r2SCAN-L gives tetragonal Hf2CN (P4/nmm) a volume per atom of 12.0 Å3/atom.
PBEsol gives rhombohedral ZnHfS3 (R-3) (at 6 GPa) a m_e* of 0.64 m0.
LDA gives trigonal Fe2Si (P-3m1) (+1.6% uniaxial strain along [0001]) a density of electronic states g(E) within roughly 0.2 eV on either side of the Fermi level of 0.656 states/eV per atom, a spin polarization P close to the Fermi level of 38.32 %, a largest on-site spin moment of 2.434 Bohr magnetons, a magneto-crystalline anisotropy energy per atom (positive values indicate an easy axis) of -0.040 meV per atom, a magnetocrystalline anisotropy energy per unit volume (positive values favor an easy axis) of -0.634 MJ/m³ and an atomic orbital magnetic moment (most magnetic element) of 0.016 Bohr magnetons.
r2SCAN+rVV10 predicts that trigonal W2Zr2S5Se3 (P3m1) has a formation energy of -1.06 eV per atom.
HSE06+D3 gives SnPt2O6 (C2/m) (+1.5% shear strain between [001] and [010]) a mean nearest-neighbour (NN) spacing of 2.017 Å, a shortest O–neighbor distance in the first coordination shell of 2.009 Å and a longest center-to-vertex distance in the O coordination polyhedron of 2.098 Å.
r2SCAN predicts that Zn2HfSiO6 (R3) has a formation energy of -2.57 eV per atom.
r2SCAN gives tetragonal Cu5Zn2Al (I4/mmm) a lattice constant a of 3.735 Å, a cell parameter along the c axis of 14.05 Å, a D_calc of 8.054 g/cc and a mean nearest-neighbour (NN) spacing of 2.555 Å.
r2SCAN predicts that monoclinic Cu3AuZn (C2/c) has a density of electronic states g(E) within roughly 0.2 eV on either side of the Fermi level of 0.271 states/eV per atom.
r2SCAN gives monoclinic SrPtP6 (C2/m) a Voigt–Reuss–Hill shear modulus of 28.38 GPa, a modulus of elasticity (Hill average) of 72.04 GPa, a Poisson's ratio (Hill) of 0.269, a polycrystalline longitudinal elastic wave velocity v_l of 4.485 km/s and an isotropic aggregate V_S of 2.520 km/s.
r2SCAN gives rhombohedral NiCuH6 (R-3) a formation energy of 0.31 eV per atom.
r2SCANh gives rhombohedral PbLaBiZrO6 (R3) a calculated E_g (direct) of 3.855 eV and a median energy of optical excitations of 7.707 eV.
r2SCAN predicts that hexagonal TiCoGe (P-62m) (-0.8% uniaxial strain along [0001]) has a net magnetic moment μ of 0.16 Bohr magnetons per atom.
r2SCAN gives monoclinic TiPdAu6 (C2/m) a volume per atom of 16.9 Å3/atom.
DD-PBE0 predicts that monoclinic C4F12O5Sb2 (C2/c) (at 1 GPa) has a calculated E_g (direct) of 9.288 eV.
HSE06 predicts that Cd4SeSPo2 (Ama2) has a D_calc of 6.268 g/cc, a mean nearest-neighbour (NN) spacing of 2.661 Å, a lattice constant a of 9.034 Å, a length of lattice vector b of 9.048 Å and a cell parameter along the c axis of 12.69 Å.
PBEsol gives rhombohedral In5Ga2N7 (R3m) a Voigt–Reuss–Hill shear modulus of 58.92 GPa, a modulus of elasticity (Hill average) of 155.6 GPa, a C11 of 236.3 GPa, a C12 of 100.4 GPa, a C13 of 86.80 GPa and a C33 of 283.5 GPa.
r2SCAN predicts that monoclinic Ag3BiTe4 (C2/m) has a lattice constant a of 11.78 Å, a length of lattice vector b of 8.536 Å, a cell parameter along the c axis of 4.439 Å, a D_calc of 7.761 g/cc, a mean nearest-neighbour (NN) spacing of 2.861 Å and a conventional-cell β of 90.08 °.
r2SCAN predicts that cubic CaTiF6 (Fm-3m) has a calculated E_g (direct) of 5.361 eV.
revTPSS gives Ta2CrAg (P4/mmm) a formation energy of 0.21 eV per atom.
r2SCAN predicts that trigonal SnZn5Te6 (P3m1) has a calculated E_g (direct) of 1.108 eV.
HSE06 predicts that hexagonal ZrNi2Zn3 (P6/mmm) (remark: doubtful: the average over energy may be far from the value at the Fermi level itself, and can even change the other way) has a density of electronic states g(E) within roughly 0.2 eV on either side of the Fermi level of 0.440 states/eV per atom.
PBEsol predicts that cubic Nb3Au (Pm-3n) (-1.2% biaxial strain in the (001) plane) has a volume per atom of 17.0 Å3/atom. In experiments on unstrained Nb3Au (Pm-3n), the volume is 17.56 Å³/atom (diffraction).
PBEsol predicts that trigonal Gd2CN2O2 (P-3m1) (+0.8% biaxial strain in the (0001) plane) has a largest on-site spin moment of 6.780 Bohr magnetons, an elastic strain energy of 0.998 meV per atom and an avg. in-plane stress (+ = tension) of 1.587 GPa.
MACE-MPA-0 (machine-learned potential) predicts that rhombohedral CsLaO2 (R-3m) has a lowest zone-center optical phonon frequency (negative if imaginary) of 36.26 cm^-1.